Calculated properties

[PBEsol] cubic Li2IrCd in F-43m, cubic (remark: doubtful): mass density = 8.762 g/cc
[PBEsol] ScTaO4 in P-4m2 (remark: without LO-TO splitting): top zone-centre optical mode = 681 1/cm
[PET-OMat-S (machine-learned potential)] monoclinic Fe3Ni4 in C2/m, monoclinic, (100) plane strained biaxially by -1%: strain-induced change in total energy = 1.884 meV/atom, mean in-plane stress σ∥ (positive = tensile) = -2.759 GPa
[PET-MAD-S 1.6 (machine-learned potential)] tetragonal NaCuTiN2 in P-4m2, tetragonal: cell volume per atom = 14.1 Å³/atom
[HSE06@PBE] LiPTeO6 in Imma: computed Eg (direct) = 3.808 eV
[r2SCAN] cubic Mn3RhN in Pm-3m, cubic, P = 3 GPa: density of states N(E) averaged over approximately EF ± 0.2 eV = 1.264 states/eV per atom
[rigid-ion Morse (force field)] trigonal TiO2 (titanium(IV) oxide) in P3_121, trigonal: cell volume per atom = 19.2 Å³/atom [experiment: TiO2 (P42/mnm): volume 10.41 Å³/atom (diffraction)]
[HSE06@PBE] orthorhombic SnGeSi2O8 in Pmmm, orthorhombic: computed band gap = 4.05 eV
[r2SCAN] rhombohedral SnGe3Si12 in R3m, rhombohedral: cell volume per atom = 21.4 Å³/atom
[PET-OMat-S (machine-learned potential)] Bi2RuFeO6 in R3: cell volume per atom = 13.2 Å³/atom
[PBE+D3(BJ)] hexagonal In2SeS in P-6m2, hexagonal: minimum optical phonon frequency ω_min at the Γ point (imaginary modes negative) = 19.47 1/cm
[LDA] GeSSe, sheet, on the lattice of PtSSe (remark: doubtful): ionization potential (IP) = 6.55 eV
[PBEsol] tetragonal SiTe2 (silicon ditelluride) in I-42d, tetragonal (remark: doubtful): ⟨ε∞⟩ = 9.998, isotropically averaged refractive index n(λ → ∞) = 3.162
[PBE0@PBE] β-TaNO in P21/c, -1.2% uniaxial strain along [001]: computed band gap = 3.93 eV [experiment: unstrained TaNO (P21/c): band gap 2.5 eV]
[r2SCAN] tetragonal CuCa2GaSe4 in I-42m, tetragonal: conduction-band effective mass = 0.21 m_e
[PBE] Ta3NbC2N2 in P3m1, +2% uniaxial strain along [0001], other dimensions held: computed band gap = 0.00 eV
[MACE-MPA-0 (machine-learned potential)] Ni4GeSi3 in Pm, +0.8% biaxial strain in the (001) plane: cell volume per atom = 12.6 Å³/atom
[rev-vdW-DF2] orthorhombic TaSi2C3 in Imm2, orthorhombic, (001) plane strained biaxially by +2%: maximum first-shell C–neighbour separation r_max = 1.827 Å, out-of-plane strain ε⊥ for the (001) orientation = -1.224 %
[LDA] orthorhombic TiNb in Cmmm, orthorhombic: density of states N(E) averaged over approximately EF ± 0.2 eV = 1.732 states/eV per atom, mean carrier speed at the Fermi energy = 3.594 10⁵ m/s
[r2SCAN] trigonal Hg3Zn3SeTe5 in P3m1, trigonal, +1.5% (0001) biaxial strain, out-of-plane dimension fixed (remark: doubtful: the gap is so narrow that the bands may be crossed or inverted): computed band gap = 0.12 eV
[PET-OMat-S (machine-learned potential)] monoclinic Zn7Cu3 in C2, monoclinic: bulk modulus B = 99 GPa
[LDA] tetragonal ZrCrN2 in P4/mmm, tetragonal: cell volume per atom = 10.3 Å³/atom
[AM05] tetragonal Sr2ZrNbO6 in P4/mmm, tetragonal, starting from the P4/mmm structure: cell volume per atom = 13.6 Å³/atom
[r2SCAN] trigonal Ge2VSbTe5 in P3m1, trigonal, +1.6% (0001) biaxial strain, out-of-plane dimension fixed: density of states N(E) averaged over approximately EF ± 0.2 eV = 0.400 states/eV per atom, DOS spin polarization near EF = 84.38 %, largest atomic spin magnetic moment = 2.331 μ_B
[PBEsol] trigonal GaAlNP in P3m1, trigonal: bulk modulus B = 110 GPa
[SevenNet-l3i5 (machine-learned potential)] trigonal TiMo3N4 in P-3m1, trigonal, (0001) plane strained biaxially by +1%: strain-induced change in total energy = 2.846 meV/atom, mean in-plane stress σ∥ (positive = tensile) = 4.488 GPa
[rSCAN] rutile GeO2 in P42/mnm, -3.6% uniaxial strain along [001], other dimensions held: strain-induced change in total energy = 25.54 meV/atom, stress along the uniaxial loading direction (positive for tension) = -24.18 GPa
[HSE06] cubic Be4TeSe7 in F-43m, cubic: computed band gap = 0.00 eV
[r2SCAN] tetragonal Th3Si2 in P4/mbm, tetragonal, (100) plane strained biaxially by -2%: minimum optical phonon frequency ω_min at the Γ point (imaginary modes negative) = 66.31 1/cm
[PBE+SOC] NbN in Fm-3m, on the lattice of HfN: elastic constant C44 = 64.20 GPa, Poisson's ratio (Hill) = 0.308, polycrystalline P-wave velocity = 6.622 km/s, S-wave velocity of the polycrystalline material = 3.485 km/s, Debye characteristic temperature from elastic data = 510.4 K [experiment: unstrained NbN (Fm-3m): C44 117 GPa (295 K, neutron scattering), Poisson's ratio 0.26 (sound velocity), Debye temperature 363 K (calorimetric, heat capacity); unstrained NbN (hexagonal epsilon-NbN, P63/mmc): longitudinal speed of sound 8.77 km/s (ceramic, 300 K, ultrasonic interferometry), transverse speed of sound 4.91 km/s (ceramic, 300 K, ultrasonic interferometry)]
[PBEsol] hexagonal Os4HgPb in P-6m2, hexagonal: density of states N(E) averaged over approximately EF ± 0.2 eV = 1.242 states/eV per atom, DOS spin polarization near EF = 3.33 %, largest atomic spin magnetic moment = 0.613 μ_B
[RPBE] tetragonal Al3PAs2 in I-4m2, tetragonal (remark: without LO-TO splitting): top zone-centre optical mode = 411 1/cm